Simulation summary

V$_{2}$NaO$_{4}$ (C2/c) by r2SCAN meta-GGA => atomic volume 11.7 Å³ per atom; vs experiment: volume 11.58 Å³/atom (293 K, diffraction)
calcite-type GaBO$_{3}$ by vdW-DF-cx => lattice parameter along the a axis 4.601 Å, c-axis length 14.194 Å; vs experiment: a = 4.566, c = 14.176 Å (single crystal, 100 K, single-crystal X-ray diffraction)
α-BeH$_{2}$ by PBE+D3 => calculated lowest direct bandgap 5.22 eV
zincblende BeTe, with r2SCAN cell and atomic positions by TASK => calculated energy gap 3.11 eV; vs experiment: band gap 2.7 eV (zincblende)
orthorhombic TaBiO$_{4}$ by HSE06 hybrid DFT => lattice parameter along the a axis 5.661 Å, unit cell dimension b 11.801 Å, c-axis length 4.985 Å; vs experiment: a = 5.638, b = 11.773, c = 4.961 Å (diffraction, on the paper's own axes)
In$_{6}$S$_{7}$ (P2$_{1}$/m), with r2SCAN cell and atomic positions by DD-r2SCANH with spin-orbit coupling => calculated energy gap 0.95 eV; vs experiment: band gap 0.64 eV (single crystal, electrical conductivity and Hall coefficient against temperature)
Ag4V2O7 (Pbca) by PBE+D3 (remark: it relaxed far from the starting structure) => lattice parameter along the a axis 10.816 Å, unit cell dimension b 14.185 Å, c-axis length 18.816 Å
MnCu$_{6}$La$_{4}$S$_{10}$ (P$\bar{1}$), with r2SCAN cell and atomic positions by CAM-B3LYP => calculated energy gap 5.29 eV
delta-SnCsI$_{3}$ by DFT (PBEsol) => lattice parameter along the a axis 10.374 Å, unit cell dimension b 4.684 Å, c-axis length 17.571 Å; vs experiment: a = 10.35, b = 4.763, c = 17.684 Å (300 K, X-ray diffraction, on the paper's own axes)
B1 NaCl by BEEF-vdW => atomic volume 23.3 Å³ per atom; vs experiment: volume 22.42 Å³/atom (295 K, diffraction)
melilite-type CdSr$_{2}$Ge$_{2}$OS$_{6}$, with r2SCAN cell and atomic positions by evGW0 => calculated energy gap 4.58 eV; vs experiment: band gap 3.62 eV (tetragonal)
Cu2O(SO4) (C2/m) by r2SCAN+rVV10 => formation energy -1.12 eV atom⁻¹; vs experiment: formation enthalpy -927.6 kJ/mol (298 K)